Calculated properties

## LiEuPSe4 in Ama2
revPBE+D3 results
spin magnetic moment of Eu: 6.74 μB

## K2Te in Fm-3m
LAK results
cell parameter a: 8.178 Å
lab value: a = 8.17 Å (cF12)

## FLiBe in R-3, rhombohedral
rev-vdW-DF2 results
enthalpy of formation: -3.23 eV/atom
lab value: formation enthalpy = -2273.6 kJ/mol (phenacite type, 298.15 K, derived from calorimetric enthalpies of mixing)

## tetragonal zinc fluoride
RPBE results
high-frequency relative permittivity: 2.52

## monoclinic molybdenum dioxide in P2_1/c, monoclinic
LAK results
spin magnetic moment of Mo: 0.56 μB

## Heusler Pd2HfGa
AM05 results
enthalpy of formation: -0.76 eV/atom

## α-gadolinium
r2SCAN+D4 results
elastic stiffness c33: 79.3 GPa
elastic stiffness c44: 23.2 GPa
elastic stiffness c66: 25.1 GPa
lab value: C33 = 71.91 GPa (hexagonal, single crystal, 298 K), C44 = 20.77 GPa (single crystal, 300 K)

## strontium hafnate in Pnma, orthorhombic
optB88-vdW results
cell parameter a: 5.821 Å
b lattice parameter: 8.192 Å
lattice constant c: 5.785 Å
lab value: a = 4.069 Å (perovskite, pseudocubic cell, on the paper's own axes)

## Heusler Rh2MnSn in Fm-3m, cubic
LDA results
spin magnetic moment of Rh: 0.00 μB
spin magnetic moment of Mn: 3.48 μB

## LaIn3 in Pm-3m, cubic
r2SCAN+D4 results
enthalpy of formation: -0.59 eV/atom
lab value: formation enthalpy = -209 kJ/mol (AuCu3 type, 298 K, calorimetry)

## rhombohedral lanthanum aluminate
r²SCAN results
enthalpy of formation: -3.63 eV/atom
lab value: formation enthalpy = -1801.6 kJ/mol, or -3.7345 eV/atom (perovskite, 298 K)

## iridium
revPBE+D3 results
isotropic shear modulus: 252 GPa
orientation-averaged Young's modulus: 621 GPa
aggregate Poisson's ratio: 0.234
elastic stiffness c11: 650 GPa
elastic stiffness c12: 257 GPa
elastic stiffness c13: 257 GPa
lab value: shear modulus = 210 GPa (fcc), Young's modulus = 527 GPa (dynamic), Poisson's ratio = 0.26, C11 = 580 GPa (fcc, 298 K), C12 = 242 GPa (fcc, 298 K)